SevenNet-0 (machine-learned potential) predicts that GeSiO4 [Cmmm] (+3% shear strain between [010] and [100]) has a strain energy per atom of 1.950 meV/atom and a shear stress τ of 2.366 GPa.
DFT-LDA gives Ga2S3 [P-3m1] a volume per atom of 18.2 Å³/atom. In experiments on Ga2S3 (Cc), the volume is 21.34 Å³/atom (294 K, diffraction).